DFT results

Within DFT (LDA), titanium bromide (TiBr2) in P-3m1, #164 is found to have a lattice parameter along the a axis of 3.380 angstrom and a length of lattice vector c of 6.525 angstrom. Measurements on it find a = 3.629, c = 6.492 Å (CdI2 type). Within r2SCAN0, marcasite-type OsP2 is found to have a lattice parameter along the a axis of 5.072 angstrom, a unit-cell edge length b of 5.878 angstrom and a length of lattice vector c of 2.910 angstrom. In experiments on it, a = 5.101, b = 5.902, c = 2.918 Å (diffraction, on the paper's own axes). Within BLYP, sulvanite-type NbCu3S4 is found to have a lattice parameter along the a axis of 5.693 angstrom. As measured, NbCu3S4 (P-43m) has a = 5.501 Å (powder XRD). akimotoite (MgSiO3) in R-3 was studied in B3LYP, where its lattice parameter along the a axis equals 4.751 angstrom and its length of lattice vector c equals 13.643 angstrom. When it is measured, a = 4.722, c = 13.56 Å (ilmenite, hexagonal setting, powder X-ray diffraction). 1T-PtS2 was studied in r2SCAN+D4, where its lattice parameter along the a axis equals 3.551 angstrom and its length of lattice vector c equals 5.202 angstrom. In the lab, PtS2 (P-3m1) shows a = 3.543, c = 5.039 Å (Cd(OH)2 type, 293 K, X-ray powder diffraction). Within DFT (LDA), perovskite BaZrS3 in Pnma is found to have a lattice parameter along the a axis of 7.023 angstrom, a unit-cell edge length b of 9.836 angstrom and a length of lattice vector c of 6.855 angstrom. In the lab, it shows a = 7.064, b = 9.984, c = 7.022 Å (powder X-ray diffraction, on the paper's own axes). calcium zinc phosphide (CaZn2P2) in P-3m1, #164 was studied in B3LYP, where its lattice parameter along the a axis equals 4.088 angstrom and its length of lattice vector c equals 6.925 angstrom. Experiment gives it a = 4.038, c = 6.836 Å (trigonal P-3m1 Zintl phase, powder X-ray diffraction refinement). Within vdW-DF-cx, L12 SnPd3 in Pm-3m, #221 is found to have a lattice parameter along the a axis of 3.982 angstrom. In experiments on it, a = 3.97 Å (cubic (fcc)). InBa2SbSe5 in Cmc21, #36 was studied in HSE06+D3, where its lattice parameter along the a axis equals 4.241 angstrom, its unit-cell edge length b equals 18.732 angstrom and its length of lattice vector c equals 12.947 angstrom. Experimentally, it has a = 4.305, b = 18.968, c = 13.034 Å (153 K, diffraction, on the paper's own axes). Within MS2, La3Ni intermetallic in Pnma, #62 is found to have a lattice parameter along the a axis of 7.063 angstrom, a unit-cell edge length b of 10.091 angstrom and a length of lattice vector c of 6.526 angstrom. Within r2SCAN+D3, wolframite-type WMgO4 in P2/c, #13 is found to have a lattice parameter along the a axis of 4.668 angstrom, a unit-cell edge length b of 5.666 angstrom, a length of lattice vector c of 4.910 angstrom and a beta of 90.45 °. Measurements on it find a = 4.689, b = 5.675, c = 4.928 Å (wolframite, powder x-ray diffraction, on the paper's own axes). Within r2SCAN+D4, Na2SO3 in P-3 is found to have a lattice parameter along the a axis of 5.433 angstrom and a length of lattice vector c of 6.011 angstrom. When it is measured, a = 5.451, c = 6.152 Å (hexagonal). Within AM05, B33 PtHf is found to have a lattice parameter along the a axis of 3.334 angstrom, a unit-cell edge length b of 10.223 angstrom and a length of lattice vector c of 4.267 angstrom. Hf5Sn3 in P63/mcm was studied in r2SCAN+D3, where its lattice parameter along the a axis equals 8.371 angstrom and its length of lattice vector c equals 5.676 angstrom. Experiment gives it a = 8.333, c = 5.694 Å (X-ray powder diffraction). Within B3LYP, L21 AlHfNi2 is found to have a lattice parameter along the a axis of 6.112 angstrom. In experiments on it, a = 6.08 Å. Cs2W3O12Te in P63, #173 was studied in DFT-PBEsol, where its lattice parameter along the a axis equals 7.338 angstrom and its length of lattice vector c equals 12.352 angstrom. Measurements on it find a = 7.328, c = 12.408 Å (296 K, diffraction). Within rev-vdW-DF2, ilmenite TiMgO3 is found to have a lattice parameter along the a axis of 5.072 angstrom and a length of lattice vector c of 13.929 angstrom. As measured, it has a = 5.054, c = 13.898 Å (geikielite, ilmenite type, 299 K, X-ray diffraction). Within rev-vdW-DF2, B2 CsBr is found to have a lattice parameter along the a axis of 4.272 angstrom. In experiments on CsBr (Pm-3m), a = 4.29 Å (CsCl type (B2), 298 K). Within PBE+D3, OsSe2 in Pa-3 is found to have a lattice parameter along the a axis of 5.956 angstrom. When it is measured, a = 5.946 Å (pyrite type, X-ray diffraction). Within revTPSS, LaAl intermetallic in Cmcm, #63 is found to have a lattice parameter along the a axis of 9.404 angstrom, a unit-cell edge length b of 7.711 angstrom and a length of lattice vector c of 5.697 angstrom. GdPt in Pnma was studied in DFT (r2SCAN), where its lattice parameter along the a axis equals 7.174 angstrom, its unit-cell edge length b equals 4.492 angstrom and its length of lattice vector c equals 5.612 angstrom. In the lab, it shows a = 7.164, b = 4.458, c = 5.574 Å (diffraction, on the paper's own axes). Within r2SCAN+D3, silver telluride (AgTe) in Pnma, #62 is found to have a lattice parameter along the a axis of 19.878 angstrom, a unit-cell edge length b of 8.932 angstrom and a length of lattice vector c of 4.651 angstrom. When it is measured, a = 20.1, b = 8.882, c = 4.614 Å (diffraction, on the paper's own axes). Within DFT (LDA), monoclinic Ni3Ta is found to have a lattice parameter along the a axis of 4.442 angstrom, a unit-cell edge length b of 5.011 angstrom, a length of lattice vector c of 8.459 angstrom and a beta of 100.85 °. In experiments on Ni3Ta (P21/m), a = 4.532, b = 5.125, c = 8.632 Å (quoted cell, on the paper's own axes). calomel (HgCl) was studied in DFT-PBE, where its lattice parameter along the a axis equals 4.780 angstrom and its length of lattice vector c equals 11.046 angstrom. In experiments on HgCl (I4/mmm), a = 4.46, c = 10.91 Å (HgCl type).